DFT results

Task: estimate the SevenNet-l3i5 (machine-learned potential) result for Sc8ZrN6 (R-3).
Answer: formation energy per atom -1.60 eV/atom

Task: estimate the rVV10 result for MoW2ZrS6Te2 (Imm2).
Answer: formation energy per atom -0.78 eV/atom

Q: What does AM05 give for Ba2SiSe3S2 (Cm) (remark: doubtful: it includes the strain energy of another functional's geometry)?
A: The formation energy per atom is -1.24 eV/atom.

Task: estimate the r²SCAN result for Mg2NiGa3 (Cmcm).
Answer: formation energy per atom -0.25 eV/atom

Q: What does PET-MAD-S 1.6 (machine-learned potential) give for ScAl2Te4 (Imma)?
A: The formation energy per atom is -0.78 eV/atom.

Q: What does PBEsol give for WGe2 (tungsten digermanide) (I4/mmm)?
A: The formation energy per atom is -0.03 eV/atom.

Q: What does PBEsol give for MnFe3 (P4/mmm)?
A: The formation energy per atom is 0.04 eV/atom.

Q: What does MS2 give for In2TaNbO8 (P2)?
A: The formation energy per atom is -2.46 eV/atom.

Task: estimate the GAM result for SnNbVS6 (P3m1) (remark: doubtful: it includes the strain energy of another functional's geometry).
Answer: formation energy per atom -0.33 eV/atom

Q: What does HSE06 give for Sc3GeN (P4/mbm) (remark: doubtful: it includes the strain energy of another functional's geometry)?
A: The formation energy per atom is -1.25 eV/atom.

Q: What does r²SCAN give for BaIn4Bi2 (P42/mnm)?
A: The formation energy per atom is -0.30 eV/atom.

Task: estimate the r²SCAN result for Co2PtNi2 (I4/mmm).
Answer: formation energy per atom -0.02 eV/atom

Q: What does MACE-MPA-0 (machine-learned potential) give for AuTlS2 (P4/mbm)?
A: The formation energy per atom is -0.18 eV/atom.

Q: What does PET-MAD-S 1.6 (machine-learned potential) give for Y4C2Te (R-3m)?
A: The formation energy per atom is -0.81 eV/atom.

Q: What does HSE06 give for Ca2AgIn (Fm-3m) (remark: doubtful: it includes the strain energy of another functional's geometry)?
A: The formation energy per atom is -0.35 eV/atom.

Task: estimate the PBEsol result for In3GaAl2N4P2 (C2) (remark: doubtful: it relaxed to a cell whose proportions differ from the given one's by over 8%).
Answer: formation energy per atom -0.29 eV/atom

Q: What does HSE06 give for Ca2Nb4Ir3Pt (Amm2)?
A: The formation energy per atom is -0.53 eV/atom.

Q: What does HSE06 give for TaNb6Co6 (R-3m) (remark: doubtful: it includes the strain energy of another functional's geometry)?
A: The formation energy per atom is 0.12 eV/atom.

Q: What does rev-vdW-DF2 give for MoReS2Se2 (Pm)?
A: The formation energy per atom is -0.57 eV/atom.

Task: estimate the PBEsol result for Mg3ZnSi4N8 (P1).
Answer: formation energy per atom -1.22 eV/atom

Task: estimate the optB88-vdW result for HgGa4P4Se (R3m) (remark: doubtful: it includes the strain energy of another functional's geometry).
Answer: formation energy per atom -0.36 eV/atom

Q: What does HSE06 give for PtAl3 (Pnma) (remark: doubtful: it includes the strain energy of another functional's geometry)?
A: The formation energy per atom is -0.78 eV/atom.

Q: What does SCAN+rVV10 give for PtF4 (platinum(IV) fluoride) (I41md)?
A: The formation energy per atom is -1.48 eV/atom.
Measurements on PtF4 (Fdd2) find a formation enthalpy of -681.2 kJ/mol (at 298 K, by solution calorimetry).

Q: What does vdW-DF3-opt1 give for Ca4HfNb3N8 (R-3m)?
A: The formation energy per atom is -1.58 eV/atom.